Calculated properties

1. InB<sub>3</sub>N<sub>4</sub> (Amm2), biaxially strained by +1.5% in the (010) plane: GGA-PBEsol hole mass (harmonic mean over directions) 0.580 m_e, energy relative to the unstrained cell 5.782 meV/atom, mean in-plane stress, positive in tension 6.546 GPa
2. Hf<sub>2</sub>S (P6<sub>3</sub>/mmc), -0.8% strain applied along the [1-100] axis: MACE-MPA-0 (machine-learned potential) energy relative to the unstrained cell 0.780 meV/atom, uniaxial stress, positive in tension -1.571 GPa
3. Pr<sub>2</sub>O<sub>2</sub>S (P-3m1): PBEsol+U+SOC density of states within about 0.2 eV of the Fermi level 1.681 states/eV per atom, largest spin moment on one atom 1.858 μB, largest orbital moment on one atom, in size 1.428 μB
4. BaSrTi<sub>2</sub>O<sub>6</sub> (R3m): SevenNet-0 (machine-learned potential) formation energy -3.15 eV/atom
5. CdZn<sub>2</sub>S<sub>3</sub> (P3m1): GGA-PBEsol volume 21.0 Å³/atom
6. Ba<sub>2</sub>PtNiSb<sub>2</sub> (P-6m2): MACE-MPA-0 (machine-learned potential) lowest optical phonon at the zone centre (negative if imaginary) 34.44 cm⁻¹
7. NbFe<sub>2</sub>Pd<sub>8</sub> (C2/m): PET-OMat-S (machine-learned potential) volume 15.0 Å³/atom
8. Zr<sub>4</sub>TiN<sub>5</sub> (C2/m): GGA-PBEsol formation energy -1.50 eV/atom
9. NaIn<sub>4</sub>I<sub>5</sub> (R-3m): r²SCAN elastic constant C13 14.07 GPa, elastic constant C33 21.69 GPa, elastic constant C44 11.83 GPa, Poisson's ratio (Hill average) 0.326, longitudinal speed of sound in a polycrystal 2.301 km/s, transverse speed of sound in a polycrystal 1.169 km/s
10. In3As2Sb (Immm), +1% biaxial strain in the (001) plane: HISS density of states within about 0.2 eV of the Fermi level 0.448 states/eV per atom, energy relative to the unstrained cell 1.702 meV/atom, mean in-plane stress, positive in tension 1.032 GPa
11. MgAgZn<sub>2</sub>Te<sub>4</sub> (Ama2): HSEsol density of states within about 0.4 eV of the Fermi level 0.323 states/eV per atom
12. Sn<sub>3</sub>GeTe<sub>4</sub> (P2/c): mTASK theoretical smallest direct gap 0.443 eV
13. Cu<sub>2</sub>NiAl<sub>3</sub> (P4/mmm): HSE12 theoretical band gap 0.00 eV
14. SiC (I-4): LMBJ theoretical band gap 1.66 eV [lab value: SiC (P63mc): band gap 3.33 eV (optical)]
15. AlB2-type MoB<sub>2</sub>: HSE theoretical band gap 0.00 eV [lab value: band gap 0 eV (hexagonal, metallic, no gap)]
16. alpha-LiNbWO<sub>6</sub>: DD-r2SCANH theoretical band gap 4.44 eV
17. Ca5MgTe5S (Cm), -1.5% biaxial strain in the (100) plane: HSE theoretical smallest direct gap 2.900 eV, hole mass (harmonic mean over directions) 0.390 m_e, energy relative to the unstrained cell 3.467 meV/atom, mean in-plane stress, positive in tension -1.218 GPa
18. LiNbTe<sub>2</sub> (P6<sub>3</sub>/mmc): optB88-vdW volume 23.1 Å³/atom
19. NbV<sub>2</sub>C (Cmcm): MS-B86bl reflectance at 589 nm 54.56 %, refractive index at 589 nm 4.034, extinction coefficient at 589 nm 3.189, refractive index at 193 nm 1.660, extinction coefficient at 193 nm 2.535
20. Hf6Zn4InPb (I4/mmm), +3% biaxial strain in the (001) plane: r²SCAN density of states within about 0.4 eV of the Fermi level 0.709 states/eV per atom, mean in-plane stress, positive in tension 3.376 GPa
21. MnCo<sub>4</sub>Pt (P2/m): r²SCAN magnetic moment 1.92 μB/atom
22. Ca2MgPt4Ge3 (P-4m2): revTPSS formation energy -0.78 eV/atom
23. Cu<sub>2</sub>InAlSe<sub>4</sub> (Aem2): HSE (remark: doubtful: it includes the strain energy of another functional's geometry) energy relative to the I-42m order 36.98 meV/atom
24. Fe<sub>3</sub>Pt<sub>2</sub>Ni<sub>5</sub> (P4/mmm): MN15-L density of states within about 0.2 eV of the Fermi level 0.914 states/eV per atom, spin polarisation near the Fermi level -67.68 %, largest spin moment on one atom 3.147 μB
25. NbPd<sub>3</sub>Ge<sub>2</sub> (P6<sub>3</sub>/mmc): r²SCAN density 9.951 g/cm³, mean distance to the nearest neighbour 2.594 Å, lattice constant a 4.273 Å, lattice constant c 11.76 Å, mean distance from the Pd site to its first shell of neighbours 2.815 Å
26. Rh<sub>5</sub>Co (P4/mmm): MACE-MPA-0 (machine-learned potential) bulk modulus 266 GPa
27. Mg4MnCd3S4Te4 (Cm), +4.5% uniaxial strain along [010], other dimensions held: r²SCAN (remark: doubtful: the result may have an error that comes from the set-up or the analysis) electron effective mass 0.19 m_e
28. WCo4Al3 (I4/mmm): r²SCAN density of states within about 0.2 eV of the Fermi level 0.280 states/eV per atom, spin polarisation near the Fermi level 82.56 %, largest spin moment on one atom 0.913 μB
29. WSn<sub>2</sub>S<sub>4</sub>Se<sub>2</sub> (C2/m): LDA (remark: doubtful: it includes the strain energy of another functional's geometry) formation energy -0.38 eV/atom
30. Sc<sub>4</sub>Ni<sub>6</sub>SiGe (P-3m1), +1.6% strain applied along the [11-20] axis: MACE-MPA-0 (machine-learned potential) energy relative to the unstrained cell 1.967 meV/atom, uniaxial stress, positive in tension 2.755 GPa
31. VCu (P4/mmm): RPA@PBEsol (remark: doubtful: it includes the strain energy of another functional's geometry) formation energy 0.15 eV/atom
32. Zn<sub>8</sub>SeTe<sub>7</sub> (Pmm2), +1.2% [100]/[001] shear strain: r²SCAN (remark: doubtful) extinction coefficient at 589 nm 0.129, extinction coefficient at 193 nm 2.252